DFT results

In experiments on ZnSiO3 (amorphous), the density is 3.86 g/cm³ (glass).
Q: What does r2SCAN give for clinopyroxene ZnSiO3?
A: The ρ is 4.24 g/cm³, the E_hull (compound itself excluded from the hull) is 27 meV atom⁻¹ and the E_coh is 5.37 eV atom⁻¹.

Task: estimate the HSE06 result for the neutral V_O defect in monoclinic TaSbO5 (space group C2).
Answer: vacancy-induced change in total magnetic moment 0.00 μ_B

Q: What does RPBE give for orthorhombic CoGeAs2 (space group Cmce) (remark: on (100))?
A: The RPBE potential of zero charge U_PZC is -0.14 V and the EDL capacitance calculated with the RPBE functional is 12.7 μF/cm².

Task: estimate the r2SCAN+U result for monoclinic V2Zn3O8 (space group P2_1/c).
Answer: average volume per atom 13 Å^3/atom

Q: What does r2SCAN+rVV10 give for trigonal Al2Sc2Si11C11O6 (space group P3m1)?
A: The computed energy gap is 2.0 eV.

Q: What does r2SCAN give for the monoclinic SnSi9(11-2) surface (space group C2/m)?
A: The E_surf is 1.4 J/m2.

Task: estimate the HSE06 result for monoclinic V7La23CaBO48 (space group Pm).
Answer: ρ 5.76 g/cm³ and E_hull (compound itself excluded from the hull) 66 meV atom⁻¹

Task: estimate the r2SCAN result for tetragonal BePt (space group P4/mmm).
Answer: shear modulus μ 95 GPa and Young's modulus 250 GPa

Q: What does r2SCAN give for orthorhombic Nb2CsO4 (space group Pmmn)?
A: The E_form is -2.6 eV atom⁻¹.

Q: What does r2SCAN give for Co3Ni8IrSb12 (space group P-31m)?
A: The E_form is -0.2 eV atom⁻¹.

Task: estimate the HSE06 result for orthorhombic GaInTe2 (space group Pbca).
Answer: computed direct band gap 1.30 eV and computed E_gap with SO coupling 1.18 eV

Q: What does r2SCAN give for monoclinic Hf9Na2N12 (space group C2/m)?
A: The magnetic moment is 0.0 μB/atom.

Q: What does r2SCAN give for orthorhombic PdRb2TeO5 (space group Cmcm)?
A: The E_form is -1.3 eV atom⁻¹.

Q: What does r2SCAN+rVV10 give for AgCu2NbTe4 (space group P-42m)?
A: The ρ is 6.31 g/cm³, the E_hull (compound itself excluded from the hull) is -3 meV atom⁻¹ and the E_coh is 3.84 eV atom⁻¹.

Q: What does RPBE give for the tetragonal AlFePt2(112) surface (space group I4/mmm) (slab: large)?
A: The energy of carbon adsorption with the revised Perdew–Burke–Ernzerhof (RPBE) functional is 2.96 eV, the energy of oxygen adsorption with the revised Perdew–Burke–Ernzerhof (RPBE) functional is -0.07 eV and the carbon adsorption energy minus oxygen adsorption energy calculated with the RPBE functional is 3.04 eV.

Task: estimate the r2SCAN result for the orthorhombic SnPbCo2W2Ta2(001) surface (space group Pmm2).
Answer: E_surf 1.6 J/m2

Task: estimate the r2SCAN+rVV10 result for monoclinic BiKSe2 (space group C2/c).
Answer: shear modulus μ 11 GPa and Young's modulus 28 GPa

Task: estimate the r2SCAN result for tetragonal TaTi7O16 (space group P-42m).
Answer: average volume per atom 12 Å^3/atom

Q: What does r2SCAN give for the neutral V_N defect in trigonal HfScMgN3 (space group P3_112) (nitrogen-rich environment)?
A: The defect formation energy is 3.7 eV.

Task: estimate the r2SCAN result for orthorhombic ZrPb2O6 (space group Pbcn).
Answer: computed direct band gap 1.47 eV

Q: What does r2SCAN give for cubic Ga12IrSm4 (space group Im-3m)?
A: The average volume per atom is 19 Å^3/atom.

Q: What does r2SCAN give for tetragonal Mo4Zn2CuRb3O16 (space group I-42d)?
A: The bulk elastic modulus is 30 GPa.

Task: estimate the r2SCAN result for NiTiO3 (space group C2/m).
Answer: computed direct band gap 2.48 eV

Q: What does the study of adsorption in HSE06 (starting from r2SCAN's structures) give for the (102) surface of CuZn2AlS4 (space group I-42m) (slab: large)?
A: The CO adsorption energy (HSE06) is -0.52 eV.

Q: What does r2SCAN give for LiAlC (space group P4/nmm)?
A: The E_form is -0.2 eV atom⁻¹.

Q: What does r2SCAN+rVV10 give for tetragonal BeKAs (space group P4/nmm)?
A: The ρ is 3.27 g/cm³, the E_hull (compound itself excluded from the hull) is 73 meV atom⁻¹ and the E_coh is 3.10 eV atom⁻¹.

When NbYO4 (C2/c) is measured, the band gap is 4.4 eV (transmittance). When NbYO4 (monoclinic fergusonite, C2/c) is measured, the band gap is 4.55 eV (powder, UV-vis diffuse reflectance).
Q: What does HSE06 give for tetragonal NbYO4 (space group I4_1/amd)?
A: The computed direct band gap is 5.69 eV and the computed E_gap with SO coupling is 5.66 eV.

Q: What does r2SCAN give for the tetragonal Zr5Ge4(201) surface (space group P4_12_12)?
A: The E_surf is 1.8 J/m2.

Q: What does r2SCAN give for triclinic NiCr3Ru4B8O24 (space group P1) (remark: the magnetic order is undecided)?
A: The highest magnetic moment on any atom is 2.41 μ_B, the magnetic polarization J is 0.13 T, the modulus of the electron spin polarization P(EF) is 18 % and the energy gain of the FM state over the most stable alternative spin configuration is -20 meV per magnetic atom.

Task: estimate the r2SCAN result for rhombohedral Mg2B3 (space group R-3m).
Answer: E_form -0.2 eV atom⁻¹

Task: estimate the r2SCAN+rVV10 result for the (001) surface of Rb2ZnCl4 (space group Pnma).
Answer: E_surf 0.2 J/m2

Task: estimate the r2SCAN result for Bi4GeS8 (space group F-43m).
Answer: computed direct band gap 1.90 eV